Calculated properties

ZrTiO4 (P4/nbm) | rev-vdW-DF2 | calculated energy gap: 2.9 eV; vs experimental value: ZrTiO4 (alloy, Pbcn): band gap = 3.65 eV (diffuse reflectance at room temperature)
C1 Hf2 N3 Ti2 (No. 25) | PBE | unit cell dimension a: 3.136 angstrom | lattice parameter b: 4.454 angstrom | c lattice constant: 6.251 angstrom | theoretical density: 9.639 g/cc | average nearest-neighbor distance: 2.185 angstrom | smallest first-neighbour distance of nitrogen: 2.133 angstrom
Ga3Al3AsP5 (P1), at 1.5 GPa | LDA | calculated energy gap: 1.4 eV
marcasite-type RuSb₂ (No. 58) | TPSS | calculated energy gap: 0.0 eV; vs experimental value: band gap = 0.29 eV (orthorhombic marcasite-type, single crystal, electrical resistivity)
Hf1 Nb2 Si6 (No. 21) | r2SCAN | electronic DOS in a window of about ±0.2 eV centered on the Fermi energy: 0.215 states/eV per atom
Nb1 S1 Se1 (No. 164) | GFN1-xTB (tight binding) | volume: 17 Å³/atom
CuO (P42/mmc), +3% biaxial strain in the (001) plane | MACE-MPA-0 (machine-learned potential) | ΔE vs. the undeformed cell: 10.72 meV atom⁻¹ | average in-plane stress (tensile positive): 5.059 GPa
N2 O7 Si1 (No. 176) | revTPSS | calculated energy gap: 0.0 eV
GeS, sheet, +1.2% biaxial strain in its plane | LDA | effective mass of electrons: 0.46 mₑ
S1 Se3 Sn1 V1 (No. 6) | PBE | net spin moment: 0.1 μB per atom
SnPtS4 (P-3m1), +2.25% biaxial strain in the (0001) plane | PET-OMAD-S+D3(BJ) (machine-learned potential) (remark: doubtful: it relaxed to a cell whose proportions differ from the given one's by over 8%) | ΔE vs. the undeformed cell: 8.811 meV atom⁻¹ | average in-plane stress (tensile positive): 3.511 GPa
Ag1 Au2 Cu1 Sn2 (No. 63), biaxial ε_∥ = -1.2%, (001) plane | PBEsol | electronic DOS in a window of about ±0.4 eV centered on the Fermi energy: 0.310 states/eV per atom | average in-plane stress (tensile positive): -2.266 GPa
rock-salt ScN (Fm-3m) | PBE | electronic DOS in a window of about ±0.2 eV centered on the Fermi energy: 0.023 states/eV per atom | Voigt–Reuss–Hill shear modulus: 152.7 GPa | E_Hill: 363.2 GPa | elastic stiffness coefficient c11: 373.2 GPa | elastic stiffness coefficient c12: 105.8 GPa | elastic stiffness coefficient c44: 166.8 GPa
Cu1 Sc1 Se2 (No. 141) | PBE | enthalpy of formation: -1.0 eV atom⁻¹
Hg2 S1 Te2 Zn1 (No. 156) | PBE | elastic stiffness coefficient c44: 13.61 GPa | Hill-averaged Poisson ratio: 0.411 | aggregate compressional wave velocity V_P: 2.699 km/s | S-wave velocity of the polycrystalline material: 1.047 km/s | Debye temperature from elastic constants: 112.3 K
Bi1 Sb1 Sn1 Te4, two-dimensional (2D) nanosheet, both in-plane lattice constants changed by +1.5% | PBEsol | lowest optical phonon frequency at Γ (imaginary shown as negative): 28.68 1/cm